DFT results

HSE12s predicts that In$_3$CuSb$_2$S$_2$ (P-4m2, no. 115) (remark: doubtful) has a computed lowest direct band-gap energy E$_{dir}$ of 0.304 eV.
rev-vdW-DF2 gives Ba3Sr5Si16 (Pm) (remark: doubtful: it includes the strain energy of another functional's geometry) a mixing enthalpy with respect to Pnma BaSi$_2$ and Pnma SrSi$_2$ of 32.26 meV atom⁻¹.
WC predicts that NiZr$_2$Si$_2$ (P4/mbm, no. 127) has a computed band gap of 0.0 eV.
PBEsol predicts that ZrSi$_3$Ge$_4$ (R3m, no. 160) (remark: doubtful: the gap is so narrow that the bands may be crossed or inverted) has a computed lowest direct band-gap energy E$_{dir}$ of 0.426 eV.
HSE06 predicts that AgNi$_2$Ir (R-3m, no. 166) has a computed band gap of 0.0 eV.
HSE06 gives HfBiCuS$_4$ (Imma, no. 74) an average volume per atom of 22 Å^3/atom.
MS-B86bl gives WTiP (Pmmn, no. 59) (remark: doubtful: it includes the strain energy of another functional's geometry) a ΔH$_f$ of -0.6 eV/atom.
PET-OMAD-S (machine-learned potential) predicts that SrAuSi (Pmma) has a lowest q = 0 optical phonon frequency ν$_{opt}$ (minus sign if imaginary) of 50.50 cm-1.
LDA gives ordered Mg$_{0.5}$Zn$_{0.5}$O (P-4m2, no. 115) a single-crystal elastic constant C33 of 161.0 GPa, a single-crystal elastic constant C44 of 73.91 GPa, a Poisson's ratio (Hill) of 0.360, a speed of sound (longitudinal, polycrystalline) of 6.772 km s⁻¹, an isotropic aggregate V$_S$ of 3.169 km s⁻¹ and an elastic Debye temperature θ$_D$ of 472.9 K.
HSE06+D3(BJ) predicts that Ti2SiAsTe2 (P-4m2) has a B$_0$ of 75 GPa.
MACE-MPA-0 (machine-learned potential) predicts that PtAgCu2 (P4mm) has a polycrystalline shear modulus in the Voigt-Reuss-Hill approximation of 44.44 GPa, an E$_{VRH}$ of 120.1 GPa, a single-crystal elastic constant C11 of 213.7 GPa, a single-crystal elastic constant C12 of 72.36 GPa, a single-crystal elastic constant C13 of 123.7 GPa and a single-crystal elastic constant C33 of 147.5 GPa.
PET-OMat-S (machine-learned potential) predicts that Sc$_4$AsSe$_3$ (Cmmm, no. 65) (+2% biaxial strain parallel to (001)) has a strain energy of 6.492 meV atom⁻¹ and a half-trace of the in-plane stress tensor (compression negative) of 2.473 GPa.
PBEsol predicts that Mn$_3$MoGe$_2$C$_2$ (P3m1, no. 156) has a lowest q = 0 optical phonon frequency ν$_{opt}$ (minus sign if imaginary) of 86.82 cm-1.
PBEsol predicts that CuRu$_4$Nb$_3$ (I4/mmm, no. 139) (-3.6% biaxial strain parallel to (001)) (remark: doubtful) has a near-Fermi-level density of states (DOS, window half-width ≈ 0.2 eV) of 0.421 states/eV per atom.
r2SCAN-L gives Cu$_2$SiSe$_2$Te (Imm2, no. 44) (remark: doubtful: the gap is so narrow that the bands may be inverted) a reciprocal of the direction-averaged inverse hole effective mass of 0.205 m_0.
PBEsol gives C (Fd-3m, no. 227) (remark: without LO-TO splitting) a highest phonon wavenumber at q = 0 (without LO–TO splitting) of 1309 cm-1. In experiments on C (Fd-3m), the highest zone-centre phonon is 1332 cm⁻¹ (diamond, single crystal, Raman).
r2SCAN predicts that Cd3BeN2O (P4/mmm) (on the lattice of Ca3BeN2O) has an average nearest-neighbor distance of 2.001 Å and an average Cd-site bond length (first coordination sphere) of 2.459 Å.
r2SCAN+D3(BJ)-ATM gives ordered Cd$_{0.5}$Hg$_{0.5}$S (C2, no. 5) (+2.4% biaxial strain parallel to (010)) a computed band gap of 1.1 eV.
SCAN+rVV10 predicts that CuSb2 (Pnnm) has an average volume per atom of 22 Å^3/atom.
PBEsol predicts that B3 BeTe (-1.2% biaxial strain parallel to (110)) has a strain energy of 3.029 meV atom⁻¹ and a half-trace of the in-plane stress tensor (compression negative) of -1.694 GPa.
r2SCAN predicts that PdBaO$_3$ (C2/m, no. 12) has a relative energy vs. the P63mc polymorph of 0.44 meV atom⁻¹.
PET-OMat-S (machine-learned potential) gives MnIrCaSi$_2$ (I-4m2, no. 119) a B$_0$ of 114 GPa.
PBEsol gives W$_2$S$_5$O (C2/m, no. 12) an average volume per atom of 26 Å^3/atom.
PBEsol gives Pd$_3$S$_2$ (R32, no. 155) a ρ(300 K) of 28 μΩ·cm.
PET-OMat-S (machine-learned potential) gives YFe2Ga2C (P4/mmm) (-1.5% biaxial strain in the (001) plane) a strain energy of 6.750 meV atom⁻¹ and a half-trace of the in-plane stress tensor (compression negative) of -5.481 GPa.
TPSSh predicts that Cd4SeTe3 (Pm) (-0.5% biaxial strain in the (001) plane) has a computed lowest direct band-gap energy E$_{dir}$ of 1.251 eV.
mBEEF predicts that Cu3AsS4 (P-43m) (+1% biaxial strain in the (111) plane) has an average volume per atom of 19 Å^3/atom. In experiments on unstrained Cu3AsS4 (Pmn21), the volume is 18.27 Å³/atom (diffraction).
TM predicts that HfTiZr6Pd4 (I4mm) has a near-Fermi-level density of states (DOS, window half-width ≈ 0.4 eV) of 0.745 states/eV per atom and a mixing enthalpy with respect to P4mm HfZr$_3$Pd$_2$ and P4mm TiZr$_3$Pd$_2$ of 3.659 meV atom⁻¹.
revTPSS predicts that ω-Zr (P6/mmm, no. 191) has a computed band gap of 0.0 eV. In the lab, it shows a band gap of 0 eV (ω, a metal, no gap).
PET-OMat-S (machine-learned potential) gives Nb$_3$TaB$_3$C (Cm, no. 8) an elastic Debye temperature θ$_D$ of 613.1 K.
HSE12s predicts that InV$_4$C$_2$As (P-6m2, no. 187) has a computed band gap of 0.0 eV.
GFN1-xTB (tight binding) gives MoWNbS$_6$ (Cm, no. 8) an average volume per atom of 17 Å^3/atom.